| crystal | case | method | calculated smallest direct gap [eV] | expt. |
|---|---|---|---|---|
| hexagonal BN | (0001) biaxial strain, ε = +1.2% | GW (G0W0 from PBEsol) | 4.995 | BN (hexagonal (h-BN), P63/mmc): smallest direct gap 6.45 eV (film, doped, 300 K, photocurrent excitation spectroscopy) |